Computed values

GFN1-xTB (tight binding) gives a neutral silicon-on-carbon antisite (Si(C)) in Ge4Si3C (R3m) (32 atoms per supercell) a density of states within about 0.4 eV of the Fermi level of 0.223 states/eV per atom.
PBE gives a neutral vacant molybdenum site (Va(Mo)) in WMoN2 (Pmm2) (32 atoms per supercell) a density of states within about 0.4 eV of the Fermi level of 0.436 states/eV per atom.
PBE gives a neutral vacant cesium site (Va(Cs)) in CsOs2O6 (I41/amd) (36 atoms per supercell) (remark: doubtful: the average over energy may be far from the value at the Fermi level itself, and can even change the other way) a density of states within about 0.4 eV of the Fermi level of 0.612 states/eV per atom.
PW91 predicts that Sb substituting for Si (next to 2 Ni, 4 Pt and 2 Si) in Pt3NiSi4 (Pm) (12.5% Sb) has a density of states within about 0.4 eV of the Fermi level of 0.298 states/eV per atom.
r2SCAN+rVV10 predicts that TiAl2 (I41/amd) has a density of states within about 0.4 eV of the Fermi level of 0.420 states/eV per atom.
PBEsol predicts that carbon incorporated on the nitrogen sublattice (C(N)) in delta-tungsten mononitride (P-6m2) (1 of 18 replaced) has a density of states within about 0.4 eV of the Fermi level of 0.483 states/eV per atom.
LDA gives bismuth incorporated on the lead sublattice (Bi(Pb)) (next to 6 Mg and 6 Pb) in MgPb2 (P-6m2) (1 of 16 replaced) (remark: doubtful) a density of states within about 0.4 eV of the Fermi level of 0.411 states/eV per atom.
r²SCAN predicts that tellurium incorporated on the phosphorus sublattice (Te(P)) (next to 1 Mo, 4 Ta and 1 W) in Ta2WMoP4 (Amm2) (1 of 12 replaced) has a density of states within about 0.4 eV of the Fermi level of 0.326 states/eV per atom.
rSCAN predicts that Se substituting for Te in TeS3 (Im-3m) (1 in 8) has a density of states within about 0.4 eV of the Fermi level of 0.536 states/eV per atom.
r²SCAN gives Fe3NiSb3As5 (Pm) a density of states within about 0.4 eV of the Fermi level of 0.354 states/eV per atom, a spin polarisation near the Fermi level of -31.45 % and a largest spin moment on one atom of 1.372 μB.
r²SCAN gives zinc incorporated on the silver sublattice (Zn(Ag)) (site 1 of 2) in epsilon-Ag3Sn (Pmmn) (1 of 24 replaced) a density of states within about 0.4 eV of the Fermi level of 0.260 states/eV per atom.
PBEsol gives Pt2TiAl6 (C2/m) a density of states within about 0.4 eV of the Fermi level of 0.612 states/eV per atom.
rev-vdW-DF2 predicts that bismuth incorporated on the tellurium sublattice (Bi(Te)) in TaMoSe2Te2 (P-6m2) (1 of 8 replaced) has a density of states within about 0.4 eV of the Fermi level of 0.540 states/eV per atom.
r²SCAN gives Sc4AlCu3 (Im-3m) a density of states within about 0.4 eV of the Fermi level of 0.685 states/eV per atom and an energy of mixing from ScCu and ScAl in the Pm-3m structure of 20.03 meV/atom.
r²SCAN gives Sn2GeSi (P3m1) a density of states within about 0.4 eV of the Fermi level of 0.216 states/eV per atom.
rev-vdW-DF2 predicts that selenium incorporated on the phosphorus sublattice (Se(P)) in Ta2AsP (Imm2) (1 of 9 replaced) (remark: doubtful: the average over energy may be far from the value at the Fermi level itself, and can even change the other way) has a density of states within about 0.4 eV of the Fermi level of 0.213 states/eV per atom.
PBE predicts that Mg2La12InPb (P1) has a density of states within about 0.4 eV of the Fermi level of 1.344 states/eV per atom and an energy of mixing from MgLa6In and MgLa6Pb in the Cm structure of -0.934 meV/atom.
PBE predicts that a 2D sheet of NbSSe (remark: doubtful) has a density of states within about 0.4 eV of the Fermi level of 0.522 states/eV per atom.
PBEsol predicts that zirconium incorporated on the hafnium sublattice (Zr(Hf)) in HfCrFe2 (P4/mmm) (x_Zr = 25%) has a density of states within about 0.4 eV of the Fermi level of 1.216 states/eV per atom.
PBE predicts that a neutral P vacancy in BaPd2PAs (P4/mmm) (30-atom cell) (remark: doubtful) has a density of states within about 0.4 eV of the Fermi level of 0.481 states/eV per atom.
PBE predicts that a neutral vacant sulfur site (Va(S)) (site 1 of 8) in VW2NbS8 (P3m1) (36 atoms per supercell) has a density of states within about 0.4 eV of the Fermi level of 0.322 states/eV per atom, a spin polarisation near the Fermi level of -14.26 %, a net spin moment of the cell of 2.627 μB and a largest spin moment on one atom of 0.830 μB.
PBEsol predicts that a neutral vacant scandium site (Va(Sc)) in Sc2CO (R-3m) (28 atoms per supercell) has a density of states within about 0.4 eV of the Fermi level of 0.344 states/eV per atom.
LDA predicts that Ta3WC4 (Pm-3m) (remark: doubtful) has a density of states within about 0.4 eV of the Fermi level of 0.358 states/eV per atom.
GFN1-xTB (tight binding) gives Ge3C (R3m) a density of states within about 0.4 eV of the Fermi level of 0.115 states/eV per atom.
r²SCAN predicts that diamond cubic tin has a density of states within about 0.4 eV of the Fermi level of 0.053 states/eV per atom, a shear modulus (Hill average) of 25.32 GPa, a Young's modulus (Hill average) of 63.62 GPa, an elastic constant C11 of 67.48 GPa, an elastic constant C12 of 31.55 GPa and an elastic constant C44 of 31.86 GPa. When it is measured, the C11 is 69 GPa (cubic, single crystal), the C12 is 29.3 GPa (inelastic neutron scattering) and the C44 is 36 GPa (gray tin (α), single crystal). When Sn (I41/amd) is measured, the Young's modulus is 44.3 GPa (tensile). When Sn (β (tetragonal), I41/amd) is measured, the shear modulus is 20.6 GPa.
PBEsol gives boron incorporated on the carbon sublattice (B(C)) in rock-salt titanium carbide (1 of 16 replaced) a density of states within about 0.4 eV of the Fermi level of 0.180 states/eV per atom.
PBE gives a neutral copper-on-aluminum antisite (Cu(Al)) (next to 11 Al and 1 Cu) in CuAl7 (Cmmm) (32 atoms per supercell) a density of states within about 0.4 eV of the Fermi level of 0.375 states/eV per atom.
TPSS predicts that a neutral vacant titanium site (Va(Ti)) in TiTa3Al2C2 (P3m1) (32 atoms per supercell) has a density of states within about 0.4 eV of the Fermi level of 0.331 states/eV per atom.
PBE gives antimony incorporated on the silicon sublattice (Sb(Si)) (next to 2 C) in Si4CGe3 (Amm2) (1 of 16 replaced) a density of states within about 0.4 eV of the Fermi level of 0.143 states/eV per atom.
rev-vdW-DF2 predicts that lead incorporated on the titanium sublattice (Pb(Ti)) (site 1 of 2) in ZrTi3N4 (C2/m) (x_Pb = 16.7%) has a density of states within about 0.4 eV of the Fermi level of 0.343 states/eV per atom.
r²SCAN gives a neutral niobium-on-bismuth antisite (Nb(Bi)) in Nb6BiSb (Pm-3) (32 atoms per supercell) a density of states within about 0.4 eV of the Fermi level of 0.733 states/eV per atom.
LDA predicts that a neutral Br-on-Cl antisite (site 1 of 2) in Ru2Cl3Br3 (Amm2) (32-atom cell) (remark: doubtful) has a density of states within about 0.4 eV of the Fermi level of 0.633 states/eV per atom.